DFT results

PBEsol gives Ga₂Hg₂Mn in Fmmm (-2.4% (001) biaxial strain) (remark: not the ground state) a cell length a of 5.760 angstrom, a b-axis lattice constant of 7.370 angstrom, a lattice parameter c of 9.004 angstrom, a mass density of 10.35 g/cm^3, an average nearest-neighbor distance of 2.472 angstrom and a min. Hg–1NN distance of 2.672 angstrom.
r2SCAN gives GaInSTe in Fmmm (1 GPa) a cell length a of 6.910 angstrom, a b-axis lattice constant of 10.88 angstrom, a lattice parameter c of 11.42 angstrom, a mass density of 5.327 g/cm^3, an average nearest-neighbor distance of 2.776 angstrom and a min. Ga–1NN distance of 3.303 angstrom.
rev-vdW-DF2 predicts that Mo₃WS₂Te₆ in Imm2 (-1.5% strain applied along the [100] axis) has a cell length a of 3.384 angstrom, a b-axis lattice constant of 27.78 angstrom, a lattice parameter c of 5.971 angstrom, a mass density of 7.699 g/cm^3, an average nearest-neighbor distance of 2.619 angstrom and a min. S–1NN distance of 2.431 angstrom.
PBEsol gives TiN in P63/mmc a cell length a of 2.906 angstrom, a lattice parameter c of 10.50 angstrom, a mass density of 5.352 g/cm^3 and an average nearest-neighbor distance of 2.119 angstrom. As measured, TiN (face-centred cubic, Fm-3m) has a density of 5.4 g/cm³ (298 K).
PBEsol predicts that AuPSSe in R3m (3 GPa) has a cell length a of 3.503 angstrom and a mass density of 7.090 g/cm^3.
PBEsol predicts that ordered Zr₀.₅Ti₀.₅O₂ in Pmma (-0.75% strain applied along the [010] axis) has a cell length a of 3.897 angstrom, a b-axis lattice constant of 3.850 angstrom, a lattice parameter c of 10.20 angstrom, a mass density of 4.410 g/cm^3, an average nearest-neighbor distance of 1.979 angstrom and a min. Zr–1NN distance of 2.014 angstrom. When unstrained Zr0.5Ti0.5O2 (orthorhombic, Pbcn) is measured, the density is 5.15 g/cm³ (theoretical density from unit cell).
LDA gives WCrSi4 in Cmmm (-0.8% biaxial strain in the (001) plane) a cell length a of 4.393 angstrom, a b-axis lattice constant of 7.580 angstrom, a lattice parameter c of 4.432 angstrom, a mass density of 7.835 g/cm^3, an average nearest-neighbor distance of 2.503 angstrom and a min. Si–1NN distance of 2.465 angstrom.
PBE gives B2 TiCo in Pm-3m (remark: doubtful) a cell length a of 2.969 angstrom, a mass density of 6.776 g/cm^3 and an average nearest-neighbor distance of 2.571 angstrom. Measurements on it find a = 2.99 Å (A2, probably ordered as B2 type).
PBE+U predicts that PbZn₅Eu₂ in Cmcm has a cell length a of 4.654 angstrom, a b-axis lattice constant of 17.00 angstrom and a lattice parameter c of 9.345 angstrom.
PBEsol predicts that MoReO₆ in P6/mmm has a cell length a of 7.357 angstrom, a lattice parameter c of 7.565 angstrom, a mass density of 5.312 g/cm^3, an average nearest-neighbor distance of 1.883 angstrom, a min. Re–1NN distance of 1.867 angstrom and a longest Re–neighbour distance in the first coordination sphere of 1.893 angstrom.
r2SCAN gives rhombohedral potassium niobium oxide in R3m a cell length a of 5.680 angstrom, a lattice parameter c of 6.985 angstrom and a mass density of 4.594 g/cm^3. When KNbO3 (orthorhombic, Amm2) is measured, the density is 4.617 g/cm³.
PBEsol gives TaGeSi in P3212 a cell length a of 4.853 angstrom, a lattice parameter c of 6.645 angstrom, a mass density of 10.35 g/cm^3, an average nearest-neighbor distance of 2.609 angstrom, a min. Ta–1NN distance of 2.629 angstrom and a longest Ta–neighbour distance in the first coordination sphere of 2.858 angstrom.
PBE+U predicts that strontium nickel niobate in P-3m1 has a cell length a of 5.720 angstrom and a lattice parameter c of 7.029 angstrom.
PBE+D3(BJ) gives Bi₃Te₂Se in P3m1 a cell length a of 4.349 angstrom, a lattice parameter c of 23.35 angstrom, a mass density of 8.344 g/cm^3, an average nearest-neighbor distance of 3.048 angstrom, a min. Se–1NN distance of 2.919 angstrom and a longest Se–neighbour distance in the first coordination sphere of 3.098 angstrom.
rev-vdW-DF2 gives CdSiSe2 in P-6m2 (-2% uniaxial strain along [0001]) a cell length a of 4.426 angstrom, a lattice parameter c of 12.31 angstrom, a mass density of 4.743 g/cm^3, an average nearest-neighbor distance of 2.520 angstrom, a min. Cd–1NN distance of 2.707 angstrom and a longest Cd–neighbour distance in the first coordination sphere of 2.756 angstrom.
PBEsol predicts that Fe6GaSn in P4/mmm (at 5 GPa) has a cell length a of 3.670 angstrom, a lattice parameter c of 7.172 angstrom, a mass density of 8.997 g/cm^3, an average nearest-neighbor distance of 2.528 angstrom, a min. Sn–1NN distance of 2.595 angstrom and a longest Sn–neighbour distance in the first coordination sphere of 2.627 angstrom.
PBE gives ordered Sn₀.₂Si₀.₈C in I-4m2 a cell length a of 3.187 angstrom, a lattice parameter c of 22.70 angstrom, a mass density of 4.192 g/cm^3 and an average nearest-neighbor distance of 1.934 angstrom.
PBE gives HfV2C2Si in P3m1 (-1.2% biaxial strain in the (0001) plane) a cell length a of 3.063 angstrom, a lattice parameter c of 8.887 angstrom, a mass density of 7.647 g/cm^3, an average nearest-neighbor distance of 2.184 angstrom, a min. C–1NN distance of 2.011 angstrom and a longest C–neighbour distance in the first coordination sphere of 2.196 angstrom.
PBEsol gives AlGa₂InSe₆ in R3 (+0.8% (0001) biaxial strain) a cell length a of 6.625 angstrom, a lattice parameter c of 17.57 angstrom, a mass density of 5.631 g/cm^3, an average nearest-neighbor distance of 2.561 angstrom, a min. Se–1NN distance of 2.540 angstrom and a longest Se–neighbour distance in the first coordination sphere of 2.807 angstrom.
PBEsol predicts that MnNa₃CPO₇ in P2₁/m (-0.8% strain applied along the [010] axis) has a cell length a of 5.151 angstrom, a b-axis lattice constant of 6.684 angstrom, a lattice parameter c of 9.007 angstrom, a mass density of 2.987 g/cm^3, an average nearest-neighbor distance of 1.694 angstrom and a min. Mn–1NN distance of 2.076 angstrom. Measurements on MnNa3CPO7 (P21/m) find a = 8.99, b = 6.74, c = 5.16 Å (synchrotron powder XRD, on the paper's own axes). Measurements on unstrained MnNa3CPO7 (sidorenkite, P21/m) find a density of 2.98 g/cm³ (X-ray cell).
PBEsol gives HfZrN2 in P4/mmm (+1.6% biaxial strain in the (001) plane) a cell length a of 3.252 angstrom, a lattice parameter c of 4.492 angstrom, a mass density of 10.41 g/cm^3, an average nearest-neighbor distance of 2.246 angstrom, a min. N–1NN distance of 2.246 angstrom and a longest N–neighbour distance in the first coordination sphere of 2.300 angstrom.
PBEsol gives ordered AlAs₀.₅Sb₀.₅ in P-4m2 a cell length a of 4.185 angstrom, a lattice parameter c of 5.919 angstrom, a mass density of 4.014 g/cm^3, an average nearest-neighbor distance of 2.533 angstrom, a min. Sb–1NN distance of 2.628 angstrom and a longest Sb–neighbour distance in the first coordination sphere of 2.628 angstrom.
PBE+D3(BJ) predicts that 4H-gallium(II) selenide has a cell length a of 3.771 angstrom, a lattice parameter c of 31.76 angstrom, a mass density of 5.051 g/cm^3, an average nearest-neighbor distance of 2.460 angstrom and a shortest interatomic distance involving Ga of 2.443 angstrom. In the lab, GaSe (P63mc) shows a = 3.755, c = 31.99 Å (4-layer polytype, crystal structure determination). In the lab, GaSe (phase not stated) shows a density of 5.03 g/cm³ (298 K).
PBE+D3(BJ) predicts that HfSSe in P2₁/m (-0.8% strain applied along the [001] axis) has a cell length a of 5.980 angstrom, a b-axis lattice constant of 3.666 angstrom, a lattice parameter c of 6.273 angstrom, a mass density of 6.994 g/cm^3, an average nearest-neighbor distance of 2.570 angstrom and a min. Hf–1NN distance of 2.529 angstrom.